We ran r2SCAN on HgCdSTe (P3m1) (remark: without LO-TO splitting) and found that its top optical phonon is 255 cm⁻¹.
When 4H-GeC is calculated with MACE-MPA-0 (machine-learned potential) (remark: without LO-TO splitting), the top optical phonon is 688 cm⁻¹.
When rocksalt TiC (Fm-3m, cubic) (under 5 GPa pressure) is calculated with MEAM (force field) (remark: without LO-TO splitting), the top optical phonon is 691 cm⁻¹.
We ran SevenNet-l3i5 (machine-learned potential) on RbMg2BO3F2 (R32, rhombohedral) (remark: without LO-TO splitting) and found that its top optical phonon is 1239 cm⁻¹.
We ran PBE+D3(BJ) on ordered In0.25Ga0.75Se (P3m1, trigonal) (remark: without LO-TO splitting) and found that its top optical phonon is 304 cm⁻¹.
When Ta2Nb2C3Si (R3m) is calculated with MACE-MPA-0 (machine-learned potential) (remark: without LO-TO splitting), the top optical phonon is 612 cm⁻¹.
We ran r2SCAN on Li2CuSb (F-43m) (remark: without LO-TO splitting) and found that its top optical phonon is 360 cm⁻¹.
When AsGaY2N4 (Pm, monoclinic) is calculated with MACE-MPA-0 (machine-learned potential) (remark: without LO-TO splitting), the top optical phonon is 559 cm⁻¹.
When ordered MgS0.25Te0.75 (P-4m2, tetragonal) is calculated with PBE (remark: without LO-TO splitting), the top optical phonon is 306 cm⁻¹.
We ran PBE on an atomically thin sheet of WTe2 (remark: without LO-TO splitting) and found that its top optical phonon is 236 cm⁻¹.
When δ-WN (P-6m2, hexagonal) (+2.4% [1-100] uniaxial strain) is calculated with PET-MAD-S 1.6 (machine-learned potential) (remark: without LO-TO splitting), the top optical phonon is 446 cm⁻¹.
When VWN2 (P-3m1, trigonal) is calculated with PBEsol (remark: without LO-TO splitting), the top optical phonon is 637 cm⁻¹.
We ran GFN1-xTB (tight binding) on CaF2-type CoSi2 (remark: without LO-TO splitting) and found that its top optical phonon is 337 cm⁻¹.
We ran RPBE on 2H-GaAs (remark: without LO-TO splitting) and found that its top optical phonon is 249 cm⁻¹. In experiments on GaAs (P63mc), the highest zone-centre phonon is 267 cm⁻¹ (nanostructure, Raman scattering at room temperature).
When Ti4CrN5 (Immm, orthorhombic) is calculated with SevenNet-0 (machine-learned potential) (remark: without LO-TO splitting), the top optical phonon is 513 cm⁻¹.
When BaAl2ZrO6 (R32) is calculated with rigid-ion Morse (force field) (remark: without LO-TO splitting), the top optical phonon is 866 cm⁻¹.
We ran PBEsol on ScAu2 (I4/mmm, tetragonal) (remark: without LO-TO splitting) and found that its top optical phonon is 219 cm⁻¹.
We ran SevenNet-0 (machine-learned potential) on Pt3B (Pnma, orthorhombic) (remark: without LO-TO splitting) and found that its top optical phonon is 505 cm⁻¹.
We ran PET-MAD-S 1.6 (machine-learned potential) on Y4In4AlGaN10 (Pm, monoclinic) (remark: without LO-TO splitting) and found that its top optical phonon is 633 cm⁻¹.
When SnZrO3 (R3m, rhombohedral) is calculated with PBEsol (remark: without LO-TO splitting), the top optical phonon is 584 cm⁻¹.
We ran PBE on a sheet of Sn2SSe (+1.2% uniaxial strain along a shortest lattice vector) (remark: without LO-TO splitting) and found that its top optical phonon is 267 cm⁻¹.
We ran r2SCAN on cubic perovskite CaMoO3 (remark: without LO-TO splitting) and found that its top optical phonon is 682 cm⁻¹.
We ran PET-OMat-S (machine-learned potential) on RuPd2Ni3Si3 (Amm2, orthorhombic) (remark: without LO-TO splitting) and found that its top optical phonon is 392 cm⁻¹.
We ran PET-OMat-S (machine-learned potential) on CsCl-type AgF (under biaxial strain of -1% in the (001) plane) (remark: without LO-TO splitting) and found that its top optical phonon is 135 cm⁻¹. Experiment gives unstrained AgF (NaCl structure, Fm-3m) a zone-centre TO phonon of 5.1 THz.